DFT results

1. Ba2OsBiO6 (space group R-3): SevenNet-l3i5+D3(BJ) (machine-learned potential) (remark: not the ground state) E_form -1.91 eV per atom
2. Cu₂Te₂S (space group C2/m, No. 12): GGA-PBEsol Debye characteristic temperature from elastic data 173.8 K
3. BaMn2Bi2 (space group I4/mmm), at 1 GPa: HISS computed minimum vertical band gap 0.981 eV, largest on-site spin moment 4.675 μ_B [observed: BaMn2Bi2 (ThCr2Si2-type, I4/mmm) at ambient pressure: ordered moment = 3.83 μB (single crystal, for Mn, 4 K, single-crystal neutron diffraction)]
4. SrAlB₂O₆ (space group R3̄, No. 148): r²SCAN volume 10.8 Å3/atom
5. VMoSi₄ (space group C2/m, No. 12): rev-vdW-DF2 (remark: doubtful: it includes the strain energy of another functional's geometry) E_form -0.43 eV per atom
6. Pt2NiAl (space group P4/mmm): r²SCAN volume 13.5 Å3/atom
7. NaLiMgS2 (space group P3m1): MS1 effective mass of electrons 0.31 m_e
8. Sr₄GeSn (space group R3̄m, No. 166): r²SCAN bulk elastic modulus 28 GPa